| compound | symmetry | system | lab value | functional | remark | result |
|---|---|---|---|---|---|---|
| orthorhombic CaAlGaTe4 | Ama2 | - | - | PBEsol | - | B_0 30 GPa |
| AgPbAlTe3 | Cm | - | - | PBEsol | - | formation enthalpy -0.21 eV/atom |
| rhombohedral LaScPS | R3m | - | - | r2SCAN | - | basal-plane ρλ 17.59 10⁻¹⁶ Ω m²; ρλ along the c-axis 16.10 10⁻¹⁶ Ω m² |
| rhombohedral Rb2InBiI6 | R3 | 1 GPa | - | r2SCAN | - | atomic volume 45.1 Å^3/atom |
| GeS2 | P63/mmc | - | GeS2 (I-42d): volume = 22.88 Å³/atom (diffraction) | r²SCAN+D3(BJ) | - | atomic volume 18.6 Å^3/atom |
| orthorhombic Ru2PtNi | Cmmm | under biaxial strain of +1.6% in the (100) plane | - | AM05 | - | D(E) averaged from about 0.2 eV below to about 0.2 eV above E_F 1.515 states/eV per atom; mean magnitude of the group velocity on the Fermi surface 3.457 10⁵ m/s; strain-induced change in total energy 9.673 meV atom⁻¹; mean in-plane stress σ_∥ (positive = tensile) 7.409 GPa |
| rhombohedral ordered AlP0.5Sb0.5 | R3m | +2.25% axial strain in the [0001] direction | - | optB88-vdW | without LO-TO splitting | top zone-centre optical mode 409 cm-1 |
| monoclinic Cu2AlGaSe2Te2 | C2 | - | - | r²SCAN+D4 | doubtful | static dielectric constant ε_0 11.1 |
| cubic CaYZn2 | Fm-3m | - | - | rMS-RPBEl | - | D(E) averaged from about 0.2 eV below to about 0.2 eV above E_F 0.613 states/eV per atom; mean magnitude of the group velocity on the Fermi surface 5.255 10⁵ m/s |
| tetragonal LaCd2HgSi | I4mm | - | - | r2SCAN | - | D_calc 8.415 g/cm³; average nearest-neighbor distance ⟨d_NN⟩ 2.783 Å; cell parameter a 4.438 Å; unit cell dimension c 11.87 Å; mean bond length between the Cd site and its 4 nearest neighbours 2.800 Å |
| orthorhombic ordered SnS1.5Se0.5 | Ima2 | under biaxial strain of -2% in the (001) plane | - | r2SCAN | - | cell parameter a 7.381 Å; lattice parameter b 10.34 Å; unit cell dimension c 7.499 Å; D_calc 4.790 g/cm³; average nearest-neighbor distance ⟨d_NN⟩ 2.581 Å; shortest bond length from S to its first coordination sphere 2.562 Å |
| trigonal WRuAl | P3112 | - | - | SevenNet-l3i5 (machine-learned potential) | doubtful: the cell is unstable against strain in DFT | Hill-averaged shear modulus G_H 36.71 GPa; E_VRH 104.0 GPa; C11 279.6 GPa; C12 169.0 GPa; C13 167.6 GPa; C33 321.9 GPa |
| TaNbSi3C5 | P3m1 | at 6 GPa | - | r2SCAN | - | cell parameter a 3.157 Å; unit cell dimension c 13.44 Å; D_calc 5.985 g/cm³; average nearest-neighbor distance ⟨d_NN⟩ 1.922 Å; shortest bond length from Ta to its first coordination sphere 2.012 Å; largest Ta–ligand distance in the first coordination shell 2.130 Å |
| orthorhombic ordered Hf1.5Ti0.5Pb | Fmm2 | - | - | rev-vdW-DF2 | - | atomic volume 23.0 Å^3/atom |
| wakefieldite (yttrium orthovanadate) | - | under biaxial strain of -4.5% in the (001) plane | unstrained YVO4 (I41/amd): optical gap = 4.0 eV (absorption edge, approximate) | PBEsol+U | - | calculated E_gap 2.96 eV |
| orthorhombic AsInO3 | Pna21 | - | - | PBEsol | - | atomic volume 12.8 Å^3/atom |
| tetragonal Hg5Zn2Te7 | I-4m2 | - | - | SG4 | - | formation enthalpy -0.17 eV/atom |
| Au2Cu3In | P-6m2 | on the lattice of Au2Ag3In | - | HSE06 | doubtful: a control may not isolate what it is meant to, or may not be quite as described | D(E) averaged from about 0.2 eV below to about 0.2 eV above E_F 0.266 states/eV per atom |
| tetragonal PtCu2In | I-4m2 | - | - | PBEsol | - | formation enthalpy -0.21 eV/atom |
| tetragonal MgCoO2 | P4/mmm | - | - | PBEsol | not the ground state | longitudinal wave speed c_L in a polycrystal 7.059 km s⁻¹; aggregate shear-wave velocity V_S 3.747 km s⁻¹; θ_D^el 598.5 K |
| monoclinic MgHgZnCdTe4 | Cm | (010)-plane biaxial strain: -3%, cell clamped out of plane | - | HSE06 | without LO-TO splitting | top zone-centre optical mode 275 cm-1 |
| triclinic PdPtSn2S8 | P-1 | (100)-plane biaxial strain: +3.6%, cell clamped out of plane | - | HSE06+D3(BJ) | - | calculated E_g^dir 1.545 eV; strain-induced change in total energy 32.52 meV atom⁻¹; mean in-plane stress σ_∥ (positive = tensile) 6.872 GPa |
| tetragonal Ti2V2Au | I4/mmm | - | - | LDA | - | D(E) averaged from about 0.2 eV below to about 0.2 eV above E_F 0.975 states/eV per atom |
| trigonal GaAl5 | P-3m1 | - | - | r2SCAN | - | formation enthalpy 0.03 eV/atom |
| tetragonal Ti3WAu2 | P4/mmm | - | - | PBEsol | - | atomic volume 16.3 Å^3/atom |
| rhombohedral HfMn3CuZn | R3m | - | - | vdW-DF2 | - | D(E) averaged from about 0.4 eV below to about 0.4 eV above E_F 1.103 states/eV per atom; excess enthalpy over a mechanical mixture of F-43m HfCu4Zn and F-43m HfMn4Zn 58.90 meV atom⁻¹ |
| tetragonal Mn2Sb (dimanganese antimonide) | P4/nmm | - | formation enthalpy = -7.8 kcal/mol (298 K) | HSE06 | not the ground state; doubtful | formation enthalpy -0.16 eV/atom |
| Sn3HgS4 | Cmmm | - | - | r2SCAN | - | θ_D^el 209.6 K |
| monoclinic InAuI2 | C2/m | +0.5% axial strain in the [100] direction | - | HSE06 | - | calculated E_g^dir 1.988 eV; strain-induced change in total energy 0.005 meV atom⁻¹; σ_uniaxial (tensile > 0) 0.016 GPa |
| tetragonal Ti3MoCuNi | I4/mmm | under biaxial strain of +2% in the (110) plane | - | PBEsol | - | min. optical phonon freq. at Γ (imag. as negative) -46.96 cm-1 |
| trigonal RbAu3S2 | P-3m1 | - | - | MS1 | - | electron band mass 0.37 m_e |
| orthorhombic CaPdAg | Imma | - | - | r²SCAN+rVV10+SOC | - | calculated E_gap 0.00 eV |